Computed values

PBE+D3(BJ) run on ZrSn3S7Se (P3m1) finished: ΔEf = -0.77 eV per atom
PBEsol run on Hf3 N6 Nb1 Ti2 (C2/m) finished: ΔEf = -1.83 eV per atom
SCAN run on ordered ZrS1.5Te0.5 (Pmn2_1), -3% biaxial strain in the (010) plane (remark: doubtful) finished: density of electronic states g(E) within roughly 0.4 eV on either side of the Fermi level = 0.335 states/eV per atom
PET-OMat-S (machine-learned potential) run on Ag1 Co4 Pd1 Sn2 (R3m) finished: volume = 15.0 Å^3/atom
LDA run on Ge1 O6 Si2 (C2) finished: volume = 12.1 Å^3/atom
HSE03 run on In3 O6 Sc1 (R3), +1.5% shear strain between [1-100] and [11-20] finished: calculated minimum direct energy gap = 3.347 eV
r2SCAN run on O3 W1 (Cmcm), +1.5% shear strain between [001] and [100] (remark: doubtful) finished: hole effective mass (harmonic mean over directions) = 1.573 m0
PW91 run on Mn1 Pd2 Sb1 (P4/mmm), spins alternating (100) planes finished: net magnetization = 0.00 Bohr magnetons per atom; vs measured: Mn1 Pd2 Sb1 (Fm-3m): saturation moment per atom 1.1 μB (powder)
MACE-MPA-0+D3(BJ) (machine-learned potential) run on Pt1 S4 Sn1 (P2/m), -2.25% biaxial strain in the (001) plane (remark: without LO-TO splitting) finished: highest phonon wavenumber at q = 0 (without LO–TO splitting) = 332 1/cm
LDA run on ordered Ta0.5Nb0.5P (Imm2) (remark: doubtful) finished: G_VRH = 110.3 GPa, Young's modulus (Voigt–Reuss–Hill average) = 283.1 GPa, Poisson's ratio νH in the Hill approximation = 0.283, polycrystalline longitudinal elastic wave velocity vl = 6.333 km s⁻¹, transverse wave speed cT in a polycrystalline solid = 3.483 km s⁻¹, elastic-constant Debye temperature TD = 465.2 K
PET-OMat-S (machine-learned potential) run on Co7 Ru1 (Cmm2) finished: wavenumber of the lowest-lying optical phonon at the Brillouin zone centre (negative if imaginary) = 128.7 1/cm
rev-vdW-DF2 run on ordered GeS0.25Se0.75 (Pm) finished: volume = 23.0 Å^3/atom
MACE-MPA-0 (machine-learned potential) run on LaPb2TaO6 (C2/m) finished: wavenumber of the lowest-lying optical phonon at the Brillouin zone centre (negative if imaginary) = -47.25 1/cm
AM05 run on WMoN2 (P-3m1), at 16 GPa finished: volume = 9.5 Å^3/atom
PBEsol run on ordered Cd0.75Zn0.25S (P-43m), -1% biaxial strain in the (001) plane (remark: doubtful) finished: low-frequency dielectric constant = 9.7
SevenNet-0 (machine-learned potential) run on C2 N3 Nb3 Ta2 (Amm2) finished: wavenumber of the lowest-lying optical phonon at the Brillouin zone centre (negative if imaginary) = 43.10 1/cm
PBE run on Ag2 Se4 Sr1 Zr1 (Cmm2) finished: wavenumber of the lowest-lying optical phonon at the Brillouin zone centre (negative if imaginary) = 41.55 1/cm
LDA run on CaF2-type PtGa2 finished: density of electronic states g(E) within roughly 0.2 eV on either side of the Fermi level = 0.378 states/eV per atom, ⟨vF⟩ = 10.61 10⁵ m/s, G_VRH = 21.89 GPa, Young's modulus (Voigt–Reuss–Hill average) = 62.39 GPa, single-crystal elastic constant C11 = 158.3 GPa, single-crystal elastic constant C12 = 128.0 GPa
PET-MAD-S 1.6+D3(BJ) (machine-learned potential) run on ZnHgSeTe (Pmm2), +3% biaxial strain in the (001) plane finished: E_strain = 7.706 meV/atom, ⟨σ∥⟩ (tension positive) = 1.462 GPa
LDA run on ordered Ga0.4Al0.6Sb (Imm2), -0.75% biaxial strain in the (100) plane finished: hole effective mass (harmonic mean over directions) = 0.113 m0
PET-OMAD-S (machine-learned potential) run on Ag5 In1 Sb1 Sn1 (Pmm2) finished: ΔEf = 0.03 eV per atom
r²SCAN+rVV10 run on S4 Sb1 V1 (P-6m2) finished: density of electronic states g(E) within roughly 0.2 eV on either side of the Fermi level = 0.356 states/eV per atom, spin polarization ratio near the Fermi energy = 25.41 %, highest spin magnetic moment among all atomic sites = 1.244 μB
PET-OMat-S (machine-learned potential) run on S2 V1, two-dimensional crystal finished: mean in-plane stiffness (2D Young's modulus) = 83.32 N/m
PBEsol run on IrNiGeSi (Pmc21) finished: density ρ = 10.66 g/cm³, avg. NN distance rNN = 2.354 angstrom, unit-cell edge length a = 3.414 angstrom, b = 5.927 angstrom, unit-cell edge length c = 5.414 angstrom, average of the 10 shortest interatomic distances from the Ir site = 2.626 angstrom
PBEsol run on Al1 C2 V1 (P3m1), +2% uniaxial strain along [0001] finished: net magnetization = 0.02 Bohr magnetons per atom
HSEsol run on zinc-blende GaP finished: calculated band gap = 2.16 eV; vs measured: band gap 2.26 eV (300 K)
PBE run on δ-AuSn, +2% uniaxial strain along [1-100] finished: volume = 23.9 Å^3/atom; vs measured: unstrained AuSn (P63/mmc): volume 22.35 Å³/atom (diffraction)
PBEsol run on B1 C1 Ga1 O1, two-dimensional crystal, on the lattice of AlBCO (remark: doubtful) finished: electron affinity χ = 4.74 eV
PBEsol run on ordered Sc0.5In0.5N (C2/m) finished: calculated band gap = 1.40 eV
PET-OMAD-S (machine-learned potential) run on ordered InSb0.5As0.5 (P-4m2), +2% biaxial strain in the (001) plane finished: E_strain = 4.356 meV/atom, ⟨σ∥⟩ (tension positive) = 1.107 GPa
MACE-MPA-0 (machine-learned potential) run on ordered Ba0.5Sr0.5RuO3 (Amm2) finished: bulk elastic modulus = 144 GPa
PET-MAD-S 1.6+D3(BJ) (machine-learned potential) run on ordered Sc0.8In0.2N (R-3m), +2.4% biaxial strain in the (0001) plane, other dimensions held finished: E_strain = 19.99 meV/atom, ⟨σ∥⟩ (tension positive) = 11.05 GPa